| crystal | symmetry | system | method | volume [Å³/atom] | observed |
|---|---|---|---|---|---|
| Cd$_2$S$_2$TeZn | No. 8 | - | Stillinger-Weber (force field) | 25.8 | - |
| RhW$_4$ | No. 87 | - | GGA-PBEsol | 15.4 | - |
| AuBaNaSeTe | No. 3 | -2.4% [010] uniaxial strain | r²SCAN | 32.9 | - |
| SrGaTaS5 | C2/c | - | GGA-PBEsol | 22.7 | - |
| Mg$_6$SeTe$_5$ | No. 146 | (10$\bar{1}$0) in-plane biaxial strain of +2% | r²SCAN | 33.1 | - |
| GeO$_6$Se$_2$ | No. 14 | - | optPBE-vdW | 14.4 | - |
| rock salt FNa | No. 225 | (111) in-plane biaxial strain of -3% | GGA-PBEsol | 11.9 | unstrained FNa (Fm-3m): volume = 12.44 Å³/atom (303 K, diffraction) |
| In$_2$Lu$_3$Ru$_4$Y$_3$ | No. 139 | - | PET-MAD-S 1.6 (machine-learned potential) | 21.0 | - |
| Hg$_2$SSe$_4$Zn$_3$ | No. 160 | (11$\bar{2}$0) in-plane biaxial strain of +1.2% | PET-OMAD-S (machine-learned potential) | 24.5 | - |
| Co$_2$V$_3$Zr | No. 42 | - | GGA-PBEsol | 13.5 | - |
| Ta$_2$TiW$_3$ | No. 10 | - | BEEF-vdW | 16.8 | - |
| SiP | I4mm | - | mBEEF | 15.5 | SiP (Cmc21): volume = 20.64 Å³/atom (293 K, diffraction) |
| Ba$_2$ClO$_3$Sc | No. 129 | - | r²SCAN | 18.8 | - |
| zinc blende OZn | - | +1.2% [001] uniaxial strain | LDA | 11.4 | unstrained OZn (P63mc): volume = 11.90 Å³/atom (293 K, diffraction) |
| NbRb$_3$Se$_4$ | No. 217 | - | LDA | 32.1 | - |
| BeHg$_4$Se$_5$ | No. 82 | - | r2SCANh | 26.2 | - |